Calculated properties

1. Pt7Cu intermetallic (Fm-3m): EAM (force field) (remark: without LO-TO splitting) maximum zone-center phonon frequency (no LO-TO splitting) 190 cm^-1
2. Cs5AgCl4 (cesium silver chloride) (I4/mmm), +0.8% uniaxial deformation along [001]: HSE06 unit cell dimension a 5.065 Å, c 36.18 Å, D_calc 3.271 g/cm^3, average nearest-neighbor distance ⟨dNN⟩ 3.525 Å, shortest Ag–X distance (X in the first shell) 3.582 Å, longest center-to-vertex distance in the Ag coordination polyhedron 3.812 Å
3. silicon dioxide (SiO2) (Pnma): G0W0+BSE ground-state direct-exciton binding energy 0.958 eV, lowest dipole-allowed exciton energy 7.538 eV, n(589 nm) with excitonic effects 1.593 [measured: SiO2 (cristobalite): refractive index 1.487 (at 589 nm); SiO2 (α-quartz, P3121): exciton binding energy 0.6 eV (single crystal, approximate, absorption edge minus first exciton peak)]
4. Mn2CoGa intermetallic (F-43m), +3.6% isotropic strain within the (001) plane: r²SCAN net spin moment 2.00 μ_B/atom [measured: unstrained Mn2CoGa (F-43m): saturation moment per atom 0.5125 μB (polycrystal, 5 K, SQUID VSM magnetisation)]
5. MnP-type tungsten phosphide (Pnma): HSE06 (remark: without LO-TO splitting) maximum zone-center phonon frequency (no LO-TO splitting) 439 cm^-1
6. CdIn4Sb4S (R3m): r²SCAN softest optical mode frequency at q = 0 (negative if unstable) 25.07 cm^-1
7. CsAgC2 (cesium silver carbide) (P4/mmm): PBEsol elastic stiffness constant C33 254.5 GPa, elastic stiffness constant C44 1.17 GPa, Poisson's ratio νH in the Hill approximation 0.302
8. Ni3InSn2 intermetallic (P6/mmm), +3% biaxial strain in (0001), no Poisson relaxation: SG4 N(E) within ~0.2 eV of EF 0.385 states/eV per atom, E_strain 25.49 meV per atom, mean biaxial stress (tension positive) 7.564 GPa
9. LaCo2B2 (lanthanum cobalt boride) (Fddd): HSE06 N(E) within ~0.2 eV of EF 0.334 states/eV per atom
10. InGa2Al2P5 (indium gallium aluminum phosphide) (I-4m2), in the InGa2Al2As5 lattice: HSE12s calculated Eg 1.87 eV
11. MnCu5 (Cmmm): HSEsol volume 12.2 Å³ per atom
12. Ca2IrGaN (P4/mmm): PET-OMat-S (machine-learned potential) volume 19.5 Å³ per atom